First-principles data

WMo3 (P4/mmm), +1.5% biaxial strain in the (001) plane
functional: DFT (PBEsol)
density of states within about 0.2 eV of the Fermi level: 0.572 states/eV per atom
mean Fermi velocity: 4.769 10⁵ m/s
energy relative to the unstrained cell: 11.35 meV/atom
mean in-plane stress, positive in tension: 7.830 GPa

Ni3CoGe4 (Pm), -3% [001] uniaxial strain, lateral dimensions fixed
functional: DFT (PBE)
density of states within about 0.2 eV of the Fermi level: 0.327 states/eV per atom

VTaN2 (Imm2)
functional: DFT (PBEsol)
remark: doubtful
density of states within about 0.2 eV of the Fermi level: 0.091 states/eV per atom

Ni3PtCo2Fe2 (P4mm), uniaxial strain ε = -1% along [001]
functional: DFT (PBE)
density of states within about 0.2 eV of the Fermi level: 0.695 states/eV per atom
spin polarisation near the Fermi level: -51.59 %
largest spin moment on one atom: 2.912 μB
energy relative to the unstrained cell: 0.588 meV/atom
uniaxial stress, positive in tension: -1.526 GPa

WNbS4 (P-6m2), +1% biaxial strain in the (0001) plane
functional: PBE+D3(BJ)
density of states within about 0.2 eV of the Fermi level: 0.433 states/eV per atom
energy relative to the unstrained cell: 2.735 meV/atom
mean in-plane stress, positive in tension: 2.634 GPa

VNbO4 (Cmmm), +2% biaxial strain in the (010) plane
functional: DFT (PBE)
density of states within about 0.2 eV of the Fermi level: 0.588 states/eV per atom
spin polarisation near the Fermi level: 85.81 %
largest spin moment on one atom: 1.578 μB

Co2FeMn (Cmm2)
functional: DFT-LDA
density of states within about 0.2 eV of the Fermi level: 1.610 states/eV per atom
spin polarisation near the Fermi level: -19.71 %
largest spin moment on one atom: 2.494 μB

ZrFe2Si2 (I4/mmm)
functional: DFT (PBE)
density of states within about 0.2 eV of the Fermi level: 0.756 states/eV per atom

MnS (Fm-3m)
functional: BLYP
remark: not the ground state
density of states within about 0.2 eV of the Fermi level: 0.444 states/eV per atom
mean Fermi velocity: 4.018 10⁵ m/s
spin polarisation near the Fermi level: 14.94 %
largest spin moment on one atom: 4.504 μB
measured: ordered moment = 4.54 μB (for Mn, at 4.2 K, by neutron diffraction)

Ru2CuAg (Pmmm)
functional: r2SCAN meta-GGA
density of states within about 0.2 eV of the Fermi level: 1.145 states/eV per atom
mean Fermi velocity: 3.487 10⁵ m/s

Sb2Te (P4/nmm)
functional: PBE+D3(BJ)
density of states within about 0.2 eV of the Fermi level: 0.510 states/eV per atom

VTaO4 (Cmmm)
functional: WC
density of states within about 0.2 eV of the Fermi level: 0.536 states/eV per atom
spin polarisation near the Fermi level: 88.35 %
largest spin moment on one atom: 1.541 μB

SnMg3O4 (Pm-3m)
functional: DFT (PBEsol)
density of states within about 0.2 eV of the Fermi level: 0.073 states/eV per atom

Ba2ZrTiSe6 (P-3m1), on the lattice of Ba2ZrTiS6
functional: DFT (PBE)
density of states within about 0.2 eV of the Fermi level: 0.310 states/eV per atom

rock-salt VO (Fm-3m)
functional: DFT (PBE)
density of states within about 0.2 eV of the Fermi level: 1.252 states/eV per atom
mean Fermi velocity: 4.116 10⁵ m/s

WTa (Cmmm)
functional: r2SCAN meta-GGA
density of states within about 0.2 eV of the Fermi level: 0.724 states/eV per atom
mean Fermi velocity: 6.567 10⁵ m/s

In2Bi (P6/mmm)
functional: RPBE+SOC
remark: doubtful
density of states within about 0.2 eV of the Fermi level: 0.454 states/eV per atom

Ge2S2TeSe, sheet, +1.6% in-plane biaxial strain
functional: DFT-LDA
density of states within about 0.2 eV of the Fermi level: 0.308 states/eV per atom
energy relative to the unstrained cell: 5.287 meV/atom
mean in-plane stress, positive in tension: 1.621 N/m

Zr2CoCu (Pm)
functional: DFT (PBE)
density of states within about 0.2 eV of the Fermi level: 0.888 states/eV per atom
mean Fermi velocity: 2.307 10⁵ m/s

MnN (Fm-3m)
functional: DFT (PBE)
remark: not the ground state
density of states within about 0.2 eV of the Fermi level: 0.599 states/eV per atom
mean Fermi velocity: 5.117 10⁵ m/s
spin polarisation near the Fermi level: -20.40 %
largest spin moment on one atom: 2.464 μB
measured: MnN (theta-MnN, tetragonally distorted NaCl type, I4/mmm): ordered moment = 3.3 μB (for Mn, 300 K, neutron powder diffraction)

Ni3Au3Sn2 (Amm2), on the lattice of Ni3Cu3Sn2
functional: DFT (PBEsol)
density of states within about 0.2 eV of the Fermi level: 0.484 states/eV per atom

MoSiC2 (P3m1)
functional: AM05
density of states within about 0.2 eV of the Fermi level: 0.426 states/eV per atom

D03 Fe3Ga (Fm-3m)
functional: MS2
density of states within about 0.2 eV of the Fermi level: 1.040 states/eV per atom
mean Fermi velocity: 2.655 10⁵ m/s
spin polarisation near the Fermi level: -58.71 %
largest spin moment on one atom: 2.425 μB
measured: ordered moment = 1.7 μB (for Fe)

fcc Ag
functional: DFT (PBEsol)
density of states within about 0.2 eV of the Fermi level: 0.262 states/eV per atom
mean Fermi velocity: 14.22 10⁵ m/s
shear modulus (Hill average): 35.21 GPa
Young's modulus (Hill average): 96.13 GPa
elastic constant C11: 143.7 GPa
elastic constant C12: 106.3 GPa
measured: shear modulus = 27 GPa, Young's modulus = 80 GPa (fcc), C11 = 120 GPa (fcc, single crystal, 298 K), C12 = 93 GPa (cubic, single crystal, 298 K, adiabatic)

MnVTa2 (P2/m), biaxially strained by +2% in the (001) plane
functional: DFT-LDA
density of states within about 0.2 eV of the Fermi level: 0.913 states/eV per atom
mean Fermi velocity: 4.008 10⁵ m/s
energy relative to the unstrained cell: 10.70 meV/atom
mean in-plane stress, positive in tension: 6.156 GPa

ReNbS2Se2 (R3m)
functional: DFT-LDA
remark: doubtful: the average over energy may be far from the value at the Fermi level itself, and can even change the other way
density of states within about 0.2 eV of the Fermi level: 0.654 states/eV per atom

hexagonal close-packed Os
functional: DFT-LDA
density of states within about 0.2 eV of the Fermi level: 0.568 states/eV per atom
mean Fermi velocity: 8.092 10⁵ m/s

Mn2Sb (P4/nmm), applied [001]–[110] shear of +2.25%
functional: revTPSS
remark: not the ground state
density of states within about 0.2 eV of the Fermi level: 0.822 states/eV per atom
spin polarisation near the Fermi level: -37.50 %
largest spin moment on one atom: 3.075 μB
measured: unstrained Mn2Sb (Cu2Sb type, P4/nmm): ordered moment = 3.87 μB (for Mn, site M(II))

orthorhombic PtSi, +1.5% [100] uniaxial strain, lateral dimensions fixed
functional: DFT (PBEsol)
density of states within about 0.2 eV of the Fermi level: 0.239 states/eV per atom
energy relative to the unstrained cell: 3.051 meV/atom
uniaxial stress, positive in tension: 4.227 GPa

LuIn2Bi2As (P-6m2), at 1 GPa
functional: DFT (PBE)
density of states within about 0.2 eV of the Fermi level: 0.056 states/eV per atom

Ni2PtCoSi4 (Pm)
functional: DFT (PBEsol)
density of states within about 0.2 eV of the Fermi level: 0.287 states/eV per atom

ReSSe (P-6m2)
functional: PBE+D3(BJ)
density of states within about 0.2 eV of the Fermi level: 0.823 states/eV per atom